First-principles data

At the HSE level, zinc-blende GaAs [F-43m] shows a calculated smallest direct gap of 0.942 eV. In experiments on it, the band gap is 1.4 eV (zincblende).

According to Vashishta (force field), ideal β-cristobalite silica (+2.4% uniaxial strain parallel to [001]) has a volume of 17 Å³ per atom. In the lab, unstrained SiO2 (Fd-3m) shows a volume of 15.04 Å³/atom (diffraction).

According to PBE+D3(BJ), PtS2 [P-3m1] (-0.8% uniaxial strain along [1-100]) has an energy relative to the unstrained cell of 0.601 meV/atom and a uniaxial stress, positive in tension of -1.376 GPa.

According to revPBE, GaY5N6 [P-6m2] has a calculated smallest direct gap of 1.087 eV.

At the GGA-PBEsol level, Fe5Mn3 [Cmm2] (at p = 3 GPa) shows a lattice constant a of 2.752 Å, a lattice constant b of 3.901 Å, a lattice constant c of 15.77 Å, a density of 8.712 g/cm³, a mean distance to the nearest neighbour of 2.379 Å and a shortest distance from Fe to its first shell of neighbours of 2.387 Å.

At the GGA-PBEsol level, Al2GaScO6 [Cm] shows a volume of 10 Å³ per atom.

At the HSE06@PBE level, BiAgNCl [R3m] shows a calculated band gap of 1.4 eV.

At the GGA-PBE level, Ni2MoWSi8 [C222] shows a volume of 13 Å³ per atom.

According to PET-OMat-S (machine-learned potential), Al3NAs2 [I-4m2] has an energy of formation of -0.5 eV per atom.

According to SevenNet-0 (machine-learned potential), GaAl2InS6 [Cm] (remark: doubtful: it relaxed to a cell whose proportions differ from the given one's by over 8%) has a lowest optical phonon at the zone centre (negative if imaginary) of 28.62 cm⁻¹.

At the GGA-PBEsol level, Fe6Zn2CSe [P4/mmm] shows a net moment of 1.2 μB per atom.

According to GFN1-xTB (tight binding), rock-salt InAs [Fm-3m] has an elastic constant C11 of 287.0 GPa, an elastic constant C12 of -5.44 GPa and an elastic constant C44 of -4.84 GPa.

At the HSE level, ZnTe [F-43m] shows a calculated smallest direct gap of 1.976 eV. Measurements on it find a band gap of 2.26 eV (298 K).

According to GGA-PBEsol, Mn3Ge [Pm-3n] (+2% uniaxial strain along [001], other dimensions held) has a net moment of 0.6 μB per atom. Measurements on unstrained Mn3Ge (D0_22, I4/mmm) find a saturation moment per atom of 0.23 μB (298 K, composition Mn3.4Ge).

According to rev-vdW-DF2, TlSbPF [R3m] (-1.5% uniaxial strain along [1-100]) has an energy relative to the unstrained cell of 0.687 meV/atom and a uniaxial stress, positive in tension of -0.651 GPa.

According to PBE0@PBE, InGaSSe [P3m1] (+2.4% biaxial strain in the (0001) plane) has a calculated smallest direct gap of 1.340 eV.

According to PBE+D3(BJ), Pt2Ta2SSe7 [Pm] (biaxially strained by +2.25% in the (001) plane) has a calculated band gap of 0.0 eV.

At the LDA level, Ge (germanium) [I4/mmm] shows a density of 5.105 g/cm³, a mean distance to the nearest neighbour of 2.427 Å, a lattice constant a of 6.887 Å, a lattice constant c of 3.985 Å and a mean distance from the Ge site to its 4 nearest neighbours of 2.445 Å. As measured, Ge (fcc, Fd-3m) has a density of 5.32 g/cm³ (293 K).

At the r²SCAN level, Th5Sn3 [P63/mcm] shows a lattice constant a of 9.451 Å, a lattice constant c of 6.482 Å, a density of 10.04 g/cm³ and a mean distance to the nearest neighbour of 3.220 Å. As measured, Th5Sn3 (P63/mcm) has a = 9.332, c = 6.477 Å (diffraction).

According to HSE, K2CuBiBr6 [Fm-3m] (on the lattice of K2CuBiI6) has a calculated band gap of 2.0 eV.

At the HSE06@PBE level, Ga2S2Te [I4_1md] (at p = 2 GPa) shows a calculated band gap of 2.7 eV.

At the PBE+D3(BJ) level, BiSeS [C2/m] shows a mean electron mass of 0.25 electron masses.

According to PET-MAD-S 1.6 (machine-learned potential), Sn2TiSi3O12 [P2] (biaxially strained by -1% in the (100) plane) has a volume of 15 Å³ per atom.

According to LDA, CdSiN2 [R3m] has a bulk modulus of 160 GPa.

At the GGA-PBE level, a two-dimensional (2D) nanosheet of Ta2SnS4Se2 shows a density of states within about 0.2 eV of the Fermi level of 0.249 states/eV per atom.

According to vdW-DF2, CoAs [Cmc21] has a volume of 16 Å³ per atom. As measured, CoAs (Cmcm) has a volume of 13.43 Å³/atom (diffraction).

At the PBE+D3(BJ) level, InTe (indium monotelluride) [C2/m] (biaxially strained by -4.5% in the (001) plane) shows a lattice constant a of 11.84 Å, a lattice constant b of 4.253 Å, a lattice constant c of 5.242 Å, a density of 6.471 g/cm³, a mean distance to the nearest neighbour of 2.829 Å and a shortest distance from Te to its first shell of neighbours of 2.870 Å. When unstrained InTe (tetragonal, I4/mcm) is measured, the density is 6.29 g/cm³.

At the GGA-PBEsol level, ZnCd2Te3 [Cmc2_1] shows a volume of 32 Å³ per atom.

At the rev-vdW-DF2 level, Mo2SeS3 [P3m1] (+1.6% biaxial strain in the (0001) plane) shows a strain normal to the (0001) plane of -0.673 %.

At the PBE+D3(BJ) level, 1T-platinum diselenide [P-3m1] (-2% uniaxial strain parallel to [1-100]) shows a volume of 20 Å³ per atom. Measurements on unstrained PtSe2 (P-3m1) find a volume of 20.18 Å³/atom (diffraction).

According to LDA, TlAlS2 [P6_3/mmc] has a volume of 20 Å³ per atom.

At the GGA-PBE level, CaF2-type cobalt disilicide shows a bulk modulus of 179 GPa. In the lab, CoSi2 (Fm-3m) shows a bulk modulus of 158 GPa (298 K, 660 Å film on Si(100), from fitted C11 and C12, Brillouin scattering).